DFT results

Compound, Symmetry, Case, Method, Volume [Å³/atom], experiment
YSeF, P4/nmm, -, SevenNet-0 (machine-learned potential), 18.0, YSeF (Pnma): volume = 21.28 Å³/atom (diffraction)
V2MoS5Te, "P3m1, #156", -, HSE06+D3(BJ), 17.4, -
SnSeS4, "P2/m, #10", at 2 GPa, optB88-vdW, 21.4, -
CaAgF4, "I4/mcm, #140", -, PET-MAD-S 1.6 (machine-learned potential), 13.7, -
Fe2IrAl3, "P4/mmm, #123", -, r2SCAN, 12.2, -
ScInAl2N4, "R3m, #160", +1% biaxial strain in the (0001) plane, PBEsol, 10.3, -
CoRhO4, "P2/m, #10", -, r2SCAN+D3(BJ), 10.6, -
Ti2MoNi, Cmmm, -, HISS, 14.5, -